DFT results

InS (No. 187)
functional: PBE0@PBE
calculated min. direct gap: 2.148 eV
observed: InS (Pnnm): smallest direct gap = 2.44 eV (single crystal, 300 K, optical measurements)

AlBN2 (No. 156)
functional: PBE
calculated min. direct gap: 4.854 eV

ordered In0.25Ga0.75P (No. 6)
functional: PBE+D3
calculated min. direct gap: 0.938 eV

Na4H3F (No. 221), +1% uniaxial strain along [110]
functional: r²SCAN
calculated min. direct gap: 5.276 eV

Ga2AlAs2Sb (No. 8), +2.25% shear strain between [001] and [010]
functional: r2SCAN+rVV10
calculated min. direct gap: 0.398 eV

SnNF (No. 216)
functional: PBEsol
calculated min. direct gap: 0.338 eV

Rb2PbO3 (No. 63)
functional: HSE06@PBE
calculated min. direct gap: 2.823 eV

Nb2O5 (P2/m)
functional: LDA (VWN)
calculated min. direct gap: 2.423 eV
observed: Nb2O5 (orthorhombic T-phase, Pbam): band gap = 3.42 eV (powder, UV-vis spectroscopy)